DFT results

arsenic telluride (201) [C2/m] on InGaSb2(001) [P-4m2] [zincblende (100)] | r2SCAN+rVV10 | work of separation W_sep 0.417 J/m² | shortest film–substrate distance 2.71 angstrom | interface dipole barrier 0.210 eV
holmium monotelluride (100) [Fm-3m] on Bi2Se3O10(110) [C2/c] | r2SCAN+rVV10 (remark: this method failed a lab check: work of separation) | work of separation W_sep 1.14 J/m²
La2CrO6 (C2/c) | r2SCAN+rVV10 | average volume per atom 14.1 Å3/atom; vs measured: volume 14.26 Å³/atom (diffraction)
I4/m Nb5Se4(110) on Fm-3m CaF2(111), fit 2 | r2SCAN+rVV10 (remark: this method failed a lab check: work of separation) | work of separation W_sep 0.489 J/m²
zirconium nitride (100) [Fm-3m] on top of barium carbonate (001) [Pnma] | r2SCAN+rVV10 with HSE06 band edges (remark: this method failed a lab check: a barrier's change between two metals on one substrate) | barrier height ΦBn 0.455 eV | barrier height ΦBp 5.81 eV
I41md TaAs(001) on Fm-3m TaC(100) | r2SCAN+rVV10 | work of separation W_sep 1.43 J/m² | shortest film–substrate distance 2.28 angstrom | contact potential difference Φ(TaAs) − Φ(TaC) 0.856 eV
rhodium(111) coating on bismuth oxychloride (001) (matlockite structure) | r2SCAN+rVV10 (remark: this method failed a lab check: a work of adhesion's change between two substrates) | work of separation W_sep 0.640 J/m² | interfacial work of adhesion (bounded above by 2γ of the metal) 0.638 J/m² | contact angle θ 140 degrees
neodymium monotelluride (100) [Fm-3m] on top of barium hydride bromide (001) [P4/nmm] | r2SCAN+rVV10 with HSE06 band edges (remark: this method failed a lab check: a barrier's change between two metals on one substrate; 4f levels left out) | barrier height ΦBn 0.537 eV | barrier height ΦBp 3.54 eV